Computed values

Pb2SnTiO6 (Amm2) / r2SCANh / computed smallest valence-to-conduction band gap at the same k-point 3.349 eV
CuPt-ordered GaP0.5As0.5 (R3m, rhombohedral) / PBE0 / computed smallest valence-to-conduction band gap at the same k-point 2.289 eV; vs measured: GaP0.5As0.5 (alloy, F-43m): smallest direct gap 2.04 eV (polycrystal, 1e+17 carriers per cm³, 300 K, electroreflectance)
KGaF4 (I-4m2, tetragonal) / GW (G₀W₀@PBE) / computed smallest valence-to-conduction band gap at the same k-point 9.426 eV
Zr3SiO8 (P-43m, cubic), on the lattice of Zr3TiO8 / PBE / computed smallest valence-to-conduction band gap at the same k-point 3.909 eV
Cd7S5Se2 (I-4m2, tetragonal), +2.25% shear strain between [001] and [110] / rSCAN / computed smallest valence-to-conduction band gap at the same k-point 1.305 eV
La3Al3N2O6 (Cm, monoclinic), +1.5% uniaxial strain along [010] / PBEsol / computed smallest valence-to-conduction band gap at the same k-point 2.447 eV
zincblende InP (F-43m, cubic), -1.2% biaxial strain in the (110) plane / GW (G₀W₀@PBE) / computed smallest valence-to-conduction band gap at the same k-point 0.993 eV; vs measured: unstrained InP (zincblende, F-43m): band gap 1.29 eV (300 K)
ScBa2NbO6 (P4/mmm, tetragonal), +1.5% biaxial strain in the (001) plane / B3LYP+D3(BJ)-ATM / computed smallest valence-to-conduction band gap at the same k-point 2.287 eV
Ba2ZnAsBi (Ima2, orthorhombic) / revPBE / computed smallest valence-to-conduction band gap at the same k-point 0.386 eV
quartz-type GeO2 / r2SCAN / computed smallest valence-to-conduction band gap at the same k-point 4.151 eV; vs measured: band gap 6.6 eV (hexagonal, quartz type)
AlBP2 (Pmm2) / HSE06@PBE / computed smallest valence-to-conduction band gap at the same k-point 1.160 eV
GeTiO4 (P312), -0.5% biaxial strain in the (0001) plane / AM05 / computed smallest valence-to-conduction band gap at the same k-point 3.987 eV
GeSi2N4 (R3m, rhombohedral), -3% uniaxial strain along [0001] / HSE03 / computed smallest valence-to-conduction band gap at the same k-point 3.525 eV
ordered Sc0.5Ga0.5N (R-3m, rhombohedral), +1% biaxial strain in the (0001) plane / PBE / computed smallest valence-to-conduction band gap at the same k-point 2.472 eV
SiGe3 (P-4m2) / HSE06 / computed smallest valence-to-conduction band gap at the same k-point 1.224 eV
Ta2O5 (Cmmm, orthorhombic) / revPBE / computed smallest valence-to-conduction band gap at the same k-point 2.553 eV; vs measured: Ta2O5 (Amm2): band gap 4.0 eV (powder, diffuse reflectance)
CuInSn2P4 (I-4, tetragonal), +3.6% shear strain between [100] and [001] / PBEsol (remark: doubtful: the gap is so narrow that the bands may be crossed or inverted) / computed smallest valence-to-conduction band gap at the same k-point 0.044 eV
B3 AlAs, at 3 GPa / GW (G₀W₀@PBE) / computed smallest valence-to-conduction band gap at the same k-point 3.275 eV; vs measured: AlAs (F-43m) at ambient pressure: smallest direct gap 3.0 eV (approximate)
ordered GaAs0.75P0.25 (P-43m, cubic) / GW (G₀W₀@PBE) / computed smallest valence-to-conduction band gap at the same k-point 1.215 eV; vs measured: GaAs0.75P0.25 (alloy, F-43m): band gap 1.72 eV (film, photoluminescence)
Cu2ZnSnS4 (I-4, tetragonal), +1% biaxial strain in the (001) plane / PBE (remark: doubtful: the gap is so narrow that the bands may be crossed or inverted) / computed smallest valence-to-conduction band gap at the same k-point 0.027 eV
Ca3PbF8 (Cmmm, orthorhombic), -1.5% biaxial strain in the (001) plane / PBE / computed smallest valence-to-conduction band gap at the same k-point 5.141 eV
Ge2Sc2Te5 (Cm, monoclinic) / B3LYP / computed smallest valence-to-conduction band gap at the same k-point 2.166 eV
ordered ZnS0.25Se0.75 (P-6m2, hexagonal) / LDA (remark: doubtful: it relaxed to a cell whose proportions differ from the given one's by over 8%) / computed smallest valence-to-conduction band gap at the same k-point 0.100 eV
InAlO3 (R-3c, rhombohedral) / PBEsol / computed smallest valence-to-conduction band gap at the same k-point 2.101 eV
Na2HI (P4/mmm, tetragonal), at 1 GPa / PBE0@PBE / computed smallest valence-to-conduction band gap at the same k-point 3.008 eV
Al2AsPO8 (P222, orthorhombic), -2.4% biaxial strain in the (100) plane / PBE0@PBE / computed smallest valence-to-conduction band gap at the same k-point 6.405 eV
GeBi2Sb2Se7 (P3m1), +1.5% shear strain between [1-100] and [0001] / LDA (remark: doubtful: the gap is so narrow that the bands may be crossed or inverted) / computed smallest valence-to-conduction band gap at the same k-point 0.081 eV
YScAl2N4 (P2/m, monoclinic), -1.5% biaxial strain in the (001) plane, other dimensions held / GW (G₀W₀@PBE) / computed smallest valence-to-conduction band gap at the same k-point 1.408 eV
AlB2N3 (Cm, monoclinic), +2.4% biaxial strain in the (001) plane / GW (G₀W₀@PBE) / computed smallest valence-to-conduction band gap at the same k-point 4.611 eV
CdZnSe2 (P3m1), on the lattice of MgZnSe2 / PBE / computed smallest valence-to-conduction band gap at the same k-point 0.865 eV; vs measured: unstrained CdZnSe2 (alloy, F-43m): band gap 2.1 eV (experimental value quoted from Adachi's 2009 compilation)
Ga3AsP2O12 (C2), +1.6% biaxial strain in the (001) plane, other dimensions held / PBEsol / computed smallest valence-to-conduction band gap at the same k-point 3.769 eV
HfZrTi2O8 (I-4, tetragonal), +2.4% biaxial strain in the (001) plane / GW (G₀W₀@PBEsol) / computed smallest valence-to-conduction band gap at the same k-point 4.845 eV